{"formula": "tin silicide SnSi9", "sg": "I-4, no. 82", "case": "constrained to the GeSi9 lattice", "xc": "GLLB-SC", "calculated smallest valence-to-conduction band gap at the same k-point [eV]": 1.567}
{"formula": "cesium lithium thorium oxide Cs2Li2ThO4", "sg": "C2/m, no. 12", "case": "constrained to the Rb2Li2ThO4 lattice", "xc": "LDA", "calculated smallest valence-to-conduction band gap at the same k-point [eV]": 2.642}
{"formula": "scandium nickel arsenide ScNiAs", "sg": "F-43m, no. 216", "case": "constrained to the ScPdAs lattice", "xc": "HSE06", "calculated smallest valence-to-conduction band gap at the same k-point [eV]": 1.241, "highest spin moment of any atom [μ_B]": 0.000}
{"formula": "Ag2InBS4", "sg": "I-4", "case": "on the lattice of Ag2GaBS4", "xc": "HSE06", "calculated smallest valence-to-conduction band gap at the same k-point [eV]": 2.652}
{"formula": "Li3BrICl", "sg": "Cc, no. 9", "case": "ε_biax = +1.5% in the (100) plane", "xc": "GW (G0W0@r2SCAN)", "calculated smallest valence-to-conduction band gap at the same k-point [eV]": 7.020}
{"formula": "aluminum indium sulfide AlIn3S8", "sg": "Cm, no. 8", "xc": "DD-PBE0+SOC", "calculated smallest valence-to-conduction band gap at the same k-point [eV]": 1.968}
{"formula": "indium gallium aluminum phosphide In2GaAlP4", "sg": "R3m, no. 160", "case": "constrained to the In2GaAlAs4 lattice", "xc": "HSE06", "calculated smallest valence-to-conduction band gap at the same k-point [eV]": 1.202}
{"formula": "beryllium oxide BeO", "sg": "P42/mnm, no. 136", "case": "uniaxial strain ε = +4.5% along [100]", "xc": "HISS", "calculated smallest valence-to-conduction band gap at the same k-point [eV]": 10.09, "observed": "unstrained BeO (wurtzite, P63mc): band gap = 10.6 eV"}